Calculated properties

Ag2InGaTe4 in Ama2
functional: r2SCAN+D4
remark: doubtful: it includes the strain energy of another functional's geometry
ΔHf: -0.3 eV/atom

In2ScAlN4 in Cm, on the lattice of In2GaAlN4
functional: vdW-DF2
effective mass of electrons: 0.22 m_e

epsilon-indium monoselenide
functional: GW (G0W0 from PBE)
calculated smallest valence-to-conduction band gap at the same k-point: 0.879 eV
experiment: band gap = 1.31 eV (4 K, near-band-edge photoluminescence peak)

Y2InGaO6 in P-6m2, under an applied pressure of 6 GPa
functional: PBEsol
cell volume per atom: 13 A^3/atom

Na2Au2PbGe in Cm, +4.5% biaxial strain in (001), no Poisson relaxation
functional: PBE
nearest-neighbor distance averaged over all atoms: 2.882 Å
shortest bond length from Pb to its first coordination sphere: 2.913 Å
distance from lead to the furthest atom in its first coordination sphere: 3.102 Å

tetragonal sodium niobium oxide in P4/mbm
functional: HSE06@PBE
calculated energy gap: 3.6 eV
experiment: NaNbO3 (Pbcm): band gap = 3.48 eV

AlTaTe4 in P-6m2
functional: TPSS
calculated energy gap: 0.0 eV

osmium in P63/mmc
functional: PBE+rVV10L
resistivity–mean free path product in the basal plane: 6.492 10⁻¹⁶ Ω m²
ρλ along the c-axis: 4.378 10⁻¹⁶ Ω m²

trigonal Se in P3221, +0.5% biaxial strain in the (0001) plane
functional: r2SCAN+D3(BJ)
energy difference ΔE with respect to the unstrained lattice: 0.022 meV/atom
avg. in-plane stress (+ = tension): 0.098 GPa

NaAg3O2 in R-3m, under an applied pressure of 7.5 GPa
functional: HSE06
calculated smallest valence-to-conduction band gap at the same k-point: 2.573 eV

InAlSb2 in Amm2
functional: PBE+D3
density of states within about 0.2 eV of the Fermi energy: 0.458 states/eV per atom
average vF: 7.210 10⁵ m/s

Sr2IrNiO6 in I4/m, under an applied pressure of 8 GPa
functional: optB88-vdW
magnetization M: 0.5 Bohr magnetons per atom

Cr4MnIn in P63mc
functional: PBE
cell volume per atom: 13 A^3/atom

Pb2SnSSe2 in Immm
functional: PBEsol
lattice parameter a: 4.222 Å
unit-cell edge length b: 6.001 Å
cell length c: 12.70 Å
density: 7.461 g/cc
nearest-neighbor distance averaged over all atoms: 2.953 Å

cassiterite (stannic oxide), under uniaxial strain of -1.5% in the [001] direction
functional: SevenNet-0 (machine-learned potential)
energy difference ΔE with respect to the unstrained lattice: 2.204 meV/atom
uniaxial tensile stress (negative in compression): -3.748 GPa

MoReTe4 in P-6m2
functional: PBEsol
density of states within about 0.2 eV of the Fermi energy: 0.634 states/eV per atom
largest atomic spin magnetic moment: 0.077 μ_B